compound; space group; system; method; remark; result; lab value
C10H5Cl2NO2; P-1; at 3 gigapascals; HSE06+D3; doubtful: two programs disagree under rVV10; hole mass (harmonic mean over directions) 4.517 m_e; -
InBN2; R3m; -; SCAN; -; hole mass (harmonic mean over directions) 0.354 m_e; -
Mo3WO12; Cm; -; GLLB-SC; doubtful; hole mass (harmonic mean over directions) 1.892 m_e; -
RuBaF6; R-3m; -; r2SCAN; doubtful; hole mass (harmonic mean over directions) 7.284 m_e; -
yttrium chromite; Pnma; uniaxially strained by +1.6% along [100]; r2SCAN+rVV10; not the ground state; "hole mass (harmonic mean over directions) 2.683 m_e; largest spin moment on one atom 2.826 μB"; YCrO3 (Pnma): ordered moment = 2.45 μB (for Cr, at 12 K, by neutron diffraction, on a powder)
C18H10F2N2; P21/c; -; SCAN; doubtful; hole mass (harmonic mean over directions) 6.516 m_e; -
massicot (lead(II) oxide); -; +1.6% strain along [001], no Poisson relaxation; rev-vdW-DF2; doubtful; hole mass (harmonic mean over directions) 2.107 m_e; -
InAlMgGeO6; R3; same cell size and shape as MgAlInSnO6; r2SCAN; -; hole mass (harmonic mean over directions) 2.083 m_e; -
C16H10ZnN4S4; C2; -; LDA; -; hole mass (harmonic mean over directions) 4.112 m_e; -
SrHOI; C2/m; -; PBEsol; doubtful; hole mass (harmonic mean over directions) 1.188 m_e; -
sulfur; P3221; at 0.5 gigapascals; r2SCAN+D3(BJ); -; hole mass (harmonic mean over directions) 1.383 m_e; -
ScWN3; Pmc21; -; PBEsol; -; "hole mass (harmonic mean over directions) 0.814 m_e; shear modulus (Hill average) 69.42 GPa; Young's modulus (Hill average) 185.4 GPa; median energy of the optical transitions 4.515 eV; Poisson's ratio (Hill average) 0.335"; -